Simulation summary

With PET-MAD-S 1.6 (machine-learned potential), we obtain for Cd5Zn3S7Se in R3m a volume of 23.5 Å³ per atom.
With PET-OMAD-S+D3(BJ) (machine-learned potential), we obtain for Li4Tl3NaS4 in No. 215 a volume of 22.7 Å³ per atom.
Experiment gives unstrained SrTiO3 (I4/mcm) a volume of 11.84 Å³/atom (diffraction). Calculations on tetragonal STO (+1.5% uniaxial strain along [001]) with rigid-ion Morse (force field) (remark: doubtful) yield a volume of 12.1 Å³ per atom.
With DFT-PBE, we obtain for Ti4WC5 in No. 166 a volume of 10.2 Å³ per atom.